{"formula": "NbTa2Ru3", "sg": "Cmmm", "xc": "SevenNet-l3i5 (machine-learned potential)", "volume [A^3/atom]": 16.1}
{"formula": "tetragonal KLiCdS₂", "sg": "I4̄m2", "xc": "r2SCAN", "volume [A^3/atom]": 23.3}
{"formula": "orthorhombic Cu₂CdSiSe₂Te₂", "sg": "Fmm2", "xc": "PBEsol", "volume [A^3/atom]": 24.5}
{"formula": "monoclinic lanthanum orthoantimonate (LaSbO₄)", "sg": "C2/c", "xc": "TM", "volume [A^3/atom]": 13.9}
{"formula": "hexagonal Li₃Zn", "sg": "P6̄m2", "xc": "optB88-vdW", "volume [A^3/atom]": 16.6}
{"formula": "monoclinic Ag₂ZnSiO₄", "sg": "Pc", "experimental value": "volume = 12.98 Å³/atom (diffraction)", "xc": "WC", "volume [A^3/atom]": 12.8}
{"formula": "rhombohedral stannic sulfide (SnS₂)", "sg": "R3̄m", "xc": "optB88-vdW", "volume [A^3/atom]": 23.7}
{"formula": "orthorhombic CsAuTe", "sg": "Cmcm", "experimental value": "CsAuTe (Pmma): volume = 39.55 Å³/atom (diffraction)", "xc": "r2SCAN+rVV10", "volume [A^3/atom]": 40.8}